First-principles data

BLYP run on Ag2Cr3TaS8 (P2/m), neutral sulfur vacancy (V_S) (next to 2 Ag and 3 Cr), 28-site supercell (remark: not the ground state) finished: calculated widest gap near the Fermi level = 0.411 eV, calculated gap between filled and empty levels = 0.411 eV
HSE12s run on BSeS (P-1) finished: calculated widest gap near the Fermi level = 2.691 eV, calculated gap between filled and empty levels = 2.691 eV
r2SCAN run on TiI2O7 (Cmc2_1) finished: calculated widest gap near the Fermi level = 2.928 eV, calculated gap between filled and empty levels = 2.928 eV
r2SCAN+D4 run on AgCuInGaTe4 (I-4), mercury incorporated on the gallium sublattice (Hg_Ga), dopant: Hg, 12.5% finished: calculated widest gap near the Fermi level = 0.535 eV, calculated gap between filled and empty levels = 0.000 eV
HSE06 run on Li2MgCl4 (Cmmm), calcium incorporated on the magnesium sublattice (Ca_Mg), site fraction 1/4 finished: calculated widest gap near the Fermi level = 7.303 eV, calculated gap between filled and empty levels = 7.303 eV
evGW0@r2SCAN run on wolframite-type ScTaO4 (P2/c), manganese incorporated on the tantalum sublattice (Mn_Ta), site fraction 1/8 finished: calculated widest gap near the Fermi level = 2.243 eV, calculated gap between filled and empty levels = 1.624 eV
HSE06 run on YCd2BiO6 (R3), neutral bismuth vacancy (V_Bi), 40-site supercell finished: calculated widest gap near the Fermi level = 1.671 eV, calculated gap between filled and empty levels = 1.671 eV, net spin moment of the cell = 5 μB, largest spin moment on one atom = 0.863 μB
r2SCAN run on cubic perovskite TlMnCl3, bromine incorporated on the chlorine sublattice (Br_Cl), site fraction 1/18 finished: calculated widest gap near the Fermi level = 3.561 eV, calculated gap between filled and empty levels = 3.561 eV
LC-ωPBE run on MgZn2Se2Te (P3m1), bismuth incorporated on the selenium sublattice (Bi_Se) (site 4 of 4), site fraction 1/12 (remark: doubtful: the run may have ended in a false, metastable or unconverged electronic or spin state) finished: calculated widest gap near the Fermi level = 2.449 eV, calculated gap between filled and empty levels = 0.000 eV, net spin moment of the cell = 0.000 μB, largest spin moment on one atom = 0.000 μB
HSE06 run on In6AlP6As (R3m) finished: calculated widest gap near the Fermi level = 1.228 eV, calculated gap between filled and empty levels = 1.228 eV
HSE06 run on AlB2N3 (P63mc) finished: calculated widest gap near the Fermi level = 5.172 eV, calculated gap between filled and empty levels = 5.172 eV
HSE06 run on ordered AlP0.8Sb0.2 (Cm), neutral aluminum vacancy (V_Al) (site 3 of 5), 50-site supercell finished: calculated widest gap near the Fermi level = 0.760 eV, calculated gap between filled and empty levels = 0.760 eV, net spin moment of the cell = 1 μB, largest spin moment on one atom = 0.139 μB
HSE06 run on GaAl6NP6 (Cm), cadmium incorporated on the aluminum sublattice (Cd_Al) (site 2 of 6), site fraction 1/18 finished: calculated widest gap near the Fermi level = 1.258 eV, calculated gap between filled and empty levels = 0.000 eV
HSE06 run on FeF2 (Pa-3) finished: calculated widest gap near the Fermi level = 3.315 eV, calculated gap between filled and empty levels = 3.315 eV, largest spin moment on one atom = 3.754 μB; vs experiment: FeF2 (rutile, P42/mnm): ordered moment = 4.05 μB (powder, for Fe, neutron diffraction)
HSE06 run on CaCu2S2 (P-3m1), oxygen incorporated on the sulfur sublattice (O_S), site fraction 1/18 finished: calculated widest gap near the Fermi level = 2.394 eV, calculated gap between filled and empty levels = 2.394 eV
HSE06 run on MgCdZn2Se4 (P3m1), indium incorporated on the zinc sublattice (In_Zn) (site 1 of 2), site fraction 1/8 (remark: doubtful: the run may have ended in a false, metastable or unconverged electronic or spin state) finished: calculated widest gap near the Fermi level = 1.373 eV, net spin moment of the cell = 0.000 μB, largest spin moment on one atom = 0.000 μB
PBEsol run on Ba2ZnO3 (C2/c) finished: calculated widest gap near the Fermi level = 2.899 eV, calculated gap between filled and empty levels = 2.899 eV
HSE06 run on Si (C2/m), substitutional aluminum impurity (Al_Si) (site 1 of 4), dopant: Al, 3.12% finished: calculated widest gap near the Fermi level = 0.648 eV, calculated gap between filled and empty levels = 0.000 eV; vs experiment: undoped Si (Fd-3m): band gap = 1.1 eV (bulk)
LDA run on LiTiIrSi (F-43m) finished: calculated widest gap near the Fermi level = 0.930 eV, calculated gap between filled and empty levels = 0.930 eV
r2SCAN run on Ga4Al2BP7 (R3m), germanium incorporated on the aluminum sublattice (Ge_Al) (site 2 of 2), site fraction 1/6 (remark: doubtful: the moment doesn't fit the electron count, so bands are partly filled on this k-mesh) finished: calculated widest gap near the Fermi level = 1.061 eV, calculated gap between filled and empty levels = 0.000 eV
PBEsol0+SOC run on In8PAs6Sb (Cm), neutral antimony-on-arsenic antisite defect (Sb_As) (site 5 of 6), 32-site supercell finished: calculated widest gap near the Fermi level = 0.639 eV, calculated gap between filled and empty levels = 0.639 eV
GW (G0W0 from PBEsol) run on BaSe3 (Pc), neutral selenium vacancy (V_Se) (site 2 of 3), 32-site supercell finished: calculated widest gap near the Fermi level = 1.520 eV, calculated gap between filled and empty levels = 1.520 eV; vs experiment: undoped BaSe3 (P-421m): band gap = 1.6 eV (powder, optical absorption edge)
DD-RSH-CAM run on Ga2Se2Te (Cc), neutral tellurium-on-gallium antisite defect (Te_Ga) (next to 3 Se and 1 Te), 40-site supercell (remark: doubtful) finished: calculated widest gap near the Fermi level = 1.052 eV, calculated gap between filled and empty levels = 1.052 eV
HSE06 run on wurtzite-stannite Cu2ZnSnS4, chlorine incorporated on the sulfur sublattice (Cl_S) (site 3 of 3), site fraction 1/16 finished: calculated widest gap near the Fermi level = 0.643 eV, calculated gap between filled and empty levels = 0.631 eV, net spin moment of the cell = 1 μB, largest spin moment on one atom = 0.248 μB
sX-LDA run on Mg3Cd2HgS6 (Cm) finished: calculated widest gap near the Fermi level = 2.142 eV, calculated gap between filled and empty levels = 2.142 eV
revM06 run on cubic ZnTe, vanadium incorporated on the zinc sublattice, dopant: V, 6.25% (remark: doubtful) finished: calculated widest gap near the Fermi level = 1.849 eV; vs experiment: undoped ZnTe (F-43m): band gap = 2.3 eV (300 K)
SCAN run on Mg2HfO4 (I41/amd), neutral O vacancy, 28-atom cell finished: calculated widest gap near the Fermi level = 2.636 eV, calculated gap between filled and empty levels = 2.163 eV
HSE06 run on Zn2In2O5 (R3m), nitrogen incorporated on the oxygen sublattice (N_O) (site 5 of 5), site fraction 1/20 finished: calculated widest gap near the Fermi level = 1.192 eV, calculated gap between filled and empty levels = 1.192 eV, net spin moment of the cell = 1 μB, largest spin moment on one atom = 0.629 μB; vs experiment: Zn2In2O5 (phase not stated): band gap = 2.9 eV (3.6e+20 carriers per cm³)
HSE06 run on Rb2AsP2 (Fmmm) finished: calculated widest gap near the Fermi level = 1.308 eV, calculated gap between filled and empty levels = 1.308 eV
HSE06 run on Ga7P3As4 (R3), Te substituting for As (site 2 of 2), 1 in 8 finished: calculated widest gap near the Fermi level = 1.713 eV, calculated gap between filled and empty levels = 0.000 eV
HSE06 run on Pb6S2Se3Te (P3m1) finished: calculated widest gap near the Fermi level = 0.884 eV, calculated gap between filled and empty levels = 0.884 eV
r2SCAN run on cation-ordered rock-salt Li3NbO4, tin incorporated on the niobium sublattice (Sn_Nb), site fraction 1/4 finished: calculated widest gap near the Fermi level = 4.303 eV, calculated gap between filled and empty levels = 0.000 eV